First-principles data

LDA run on ordered CdSe₀.₅Te₀.₅ (space group P4/nmm), started as P4/nmm (remark: doubtful: it includes the strain energy of another functional's geometry) finished: heat of formation = -0.31 eV/atom
PBEsol run on ZrCr2MoN4 (space group P3m1), P3m1 order with 12% unlike pairs (remark: not the ground state; doubtful: a reported test of magnetic order or of stability may not show what is said of it) finished: net magnetization = 0.00 μ_B/atom
PBE run on rhombohedral NbNaO₃ (space group R3c), +1.5% uniaxial strain along [0001] finished: mean transverse normal strain = -0.330 %
PBEsol run on LaBiAl2O6 (space group I-42m) (remark: without LO-TO splitting) finished: highest Γ-point phonon frequency = 744 cm^-1
PBEsol run on ScBN₂ (space group P4/mmm) finished: B0 = 219 GPa
r²SCAN run on MgCaGe₂Si₂ (space group R3m), -1.5% uniaxial strain along [1-100] finished: D(E) averaged from about 0.2 eV below to about 0.2 eV above EF = 0.162 states/eV per atom
PBEsol run on spinel In₂ZnO₄ (space group Fd3̄m) finished: volume per atom = 12.7 Å^3/atom
WC run on cubic VPbO₃ (space group Pm3̄m), no spin finished: D(E) averaged from about 0.4 eV below to about 0.4 eV above EF = 0.377 states/eV per atom
PET-OMat-S (machine-learned potential) run on InCuLi₂ (space group Fm3̄m) (remark: without LO-TO splitting) finished: highest Γ-point phonon frequency = 375 cm^-1
PET-OMat-S (machine-learned potential) run on ordered TiGe₀.₂₅Si₁.₇₅ (space group C2) finished: volume per atom = 14.4 Å^3/atom
LDA run on Si₃Ge₂Sn (space group P3m1) finished: B0 = 73 GPa
HSE06 run on ordered SnS₀.₅Se₀.₅, 2D form, on the lattice of Ge2SSe finished: EA = 2.93 eV
CHGNet 0.3.0 (machine-learned potential) run on Cs2PtC2 (space group P-3m1) (remark: without LO-TO splitting) finished: highest Γ-point phonon frequency = 1697 cm^-1 [measured: highest zone-centre phonon 1835 cm⁻¹ (powder, Raman)]
optB86b-vdW run on TaTi₂HfSi₄ (space group Pmmm) finished: D(E) averaged from about 0.2 eV below to about 0.2 eV above EF = 0.568 states/eV per atom
HSEsol run on GaN finished: calculated bandgap = 2.92 eV [measured: band gap 3.36 eV (hexagonal, 300 K)]
PBEsol run on GaAgY₂ (space group P4/mmm) finished: D(E) averaged from about 0.2 eV below to about 0.2 eV above EF = 0.662 states/eV per atom, mean Fermi velocity ⟨vF⟩ = 3.438 10⁵ m/s, GH = 34.41 GPa, aggregate Young's modulus Y (VRH) = 89.26 GPa, C11 = 103.6 GPa, C12 = 51.07 GPa